First-principles data

formula  space group  system  functional  remark  volume [Å³/atom]  observed
GeO2  Pna21, No. 33  -  DFT-LDA  -  14.6  GeO2 (P42/mnm): volume = 9.23 Å³/atom (diffraction)
TiNi2  Fd-3m  -  r²SCAN  -  12.2  -
CuMg3Zn2  Amm2, No. 38  -  SOGGA  -  17.2  -
PdPtSb  F-43m, No. 216  -  mBEEF  -  19.2  -
Na7SbO6  R3, No. 146  -  r²SCAN  -  12.9  -
ordered PbSbO2I0.5Br0.5  Pm, No. 6  -  GGA-PBEsol  -  22.9  -
alpha′-Ag3In  Pm-3m, No. 221  -1% uniaxial strain along [111]  PET-OMAD-S (machine-learned potential)  -  17.7  unstrained Ag3In (Pm-3m): volume = 17.79 Å³/atom (diffraction)
Sc3Pt2In  P4/mmm  -  MS1  -  19.4  -
ordered K0.5Li0.5InSe2  I-4, No. 82  -  PET-OMat-S (machine-learned potential)  doubtful: it relaxed to a cell whose proportions differ from the given one's by over 8%  31.7  -
MoNi2Al3  P4/mmm, No. 123  -  PET-OMat-S (machine-learned potential)  -  13.1  -
WRu4Al3  P4/mmm  -  GGA-PBEsol  -  13.5  -
Ba2CaTaO6  C2/m, No. 12  -  r2SCAN+D3(BJ)-ATM  -  15.3  -
PNO  I212121  -  HSE  -  12.7  -
MgAs2O6  P-31m, No. 162  -  HSE  -  9.9  -
Y3PdAl3Ge2  P-62m, No. 189  -  GGA-PBEsol  -  19.3  -
HfPdAgGa  F-43m  -  PET-OMat-S (machine-learned potential)  -  17.2  -